Crystal; Symmetry; System; Functional; Remark; Result; experiment
orthorhombic Ag2CuSnTe4; Fmm2; -; PBEsol; -; atomic volume 29.9 Å3/atom; -
Sc2GeTe; P3m1; -; PBEsol; -; atomic volume 22.7 Å3/atom; -
tetragonal ZnMoF6; P4/mmm; P4/mmm configuration, 67% heteroatomic pairs; HSE06; -; maximum site-projected spin moment 1.733 μB; -
CoPt; P-3m1; -; SCAN; doubtful: it includes the strain energy of another functional's geometry; formation energy per atom -0.13 eV/atom; CoPt (P4/mmm): formation enthalpy = -25 kJ/mol (thermochemical compilation)
cubic LiVPtCd; F-43m; -; PBEsol+DMFT; -; calculated energy band gap 0.00 eV; -
hexagonal BaMgGa4; P6/mmm; -; PET-OMAD-S (machine-learned potential); -; incompressibility 43 GPa; -
laitakarite (Bi4Se3); R-3m; -; vdW-DF; -; formation energy per atom -0.31 eV/atom; -
cubic RbNaMnH6; F-43m; at the lattice parameters of KNaMnH6; HSE06; -; total magnetic moment per atom 0.33 μ_B/atom; -
tetragonal Pt5AgSe; P4/mmm; -; SevenNet-0 (machine-learned potential); -; "G_Hill 31.94 GPa; isotropic Young's modulus in the Voigt–Reuss–Hill (VRH) scheme 90.50 GPa; elastic tensor component C11 235.0 GPa; elastic tensor component C12 202.4 GPa; elastic tensor component C13 158.5 GPa; elastic tensor component C33 180.7 GPa"; -
VNi7; P-6m2; -; r²SCAN; -; "elastic tensor component C44 66.15 GPa; ν_H 0.336; isotropic aggregate V_P 6.233 km/s; v_t (polycrystal) 3.101 km/s; Θ_D (elastic) 471.2 K"; -
SbTeSe3; P21/m; at 1.5 GPa; r²SCAN; doubtful: the cell's symmetry or starting geometry may have kept it from a lower structure; atomic volume 29.0 Å3/atom; -
monoclinic SnSi3C2Ge2; Cm; at a pressure of 3 GPa; r²SCAN; -; density of states within about 0.2 eV of the Fermi energy 0.214 states/eV per atom; -
tetragonal MnRh2Ga; I4/mmm; -; PBEsol+DMFT; -; "maximum long-time d-shell magnetic moment in the paramagnetic phase 3.898 μB; largest instantaneous d-shell magnetic moment 4.016 μB"; -
triclinic Pd8Ni3Pt; P1; -0.8% axial strain in the [100] direction; r²SCAN; -; calculated energy band gap 0.00 eV; -
C5H5NS3; P-1; -; LDA; -; directionally averaged hole effective mass (harmonic mean) 3.556 m₀; -
rhombohedral Nb4W2CoAg; R-3m; -; PBEsol; without LO-TO splitting; ω_max(Γ) 221 cm^-1; -